Formula	Symmetry	Method	Volume [Å³ per atom]	experimental value
CoFe2P	I-4	r2SCAN	11.2	-
CaAgI3	P-3m1	r²SCAN+rVV10	36.9	-
Fe4K2O7	P-31m	r2SCAN	12.2	-
BNiOs	Pnma	r2SCAN	10.0	-
Na2La2SnGe	Pmm2	r2SCAN	28.7	-
Gd2IMn2	P6_3/mmc	r²SCAN+rVV10	25.1	-
Cl3Hg2KO3S	Cmc2_1	r²SCAN+rVV10	21.1	-
NiV2F12	R-3	r²SCAN+U	12.5	-
SrLaCuFeO5	P4mm	r²SCAN+U	13.1	-
double perovskite CuO6Sr2W	-	r²SCAN+U	12.4	volume = 12.32 Å³/atom (diffraction)
Cs4PtI2	Imma	PBE	66.8	-
AgI2Tl	I4/mcm	HSE06+D3	31.6	volume = 33.30 Å³/atom (diffraction)
Ba3Ge2O4Te3	R3m	r²SCAN+rVV10	25.9	-
AlCuSe4Zn2	I-4	r²SCAN+rVV10	21.9	-
ordered Hg0.5Cd0.5Al2O4	F-43m	r2SCAN	10.7	-
Bi(HSeO3)(SeO3)	Cmc21	r²SCAN+D4	16.7	-
BaF6Si	Fm-3m	PBE0	19.7	BaF6Si (R-3m): volume = 13.08 Å³/atom (diffraction)
BeCuLu2O5	P4/nmm	PBE	11.8	-
BCeIrPt	P3_212	PBE	16.8	-
B2KO6P	Cc	r2SCAN	11.2	-
AcFNiO2	I4/mcm	r²SCAN+U	12.8	-
NaS2Sc	R-3m	HSE06	20.1	-
F8RhSr	P-1	r2SCAN	15.1	-
SiTiV	Pnma	r2SCAN	14.3	-
La4Fe3RuO12	P-1	r²SCAN+U	12.3	-
Cl5F2InSc2	C2/m	r²SCAN+rVV10	23.4	-
CoH6MgNa	F-43m	PBE	8.1	-
Al3Ba2KSi3	P-62m	r2SCAN	27.9	-
Zn3Se3·8H2O	P2_1	r²SCAN+rVV10	10.9	-
Co2Fe2O11Sr4	Immm	r2SCAN	12.0	-
AuCl2Pt2S2	C2/m	r²SCAN+D4	22.6	-
BaKTe4	P4/nbm	r2SCAN	39.5	-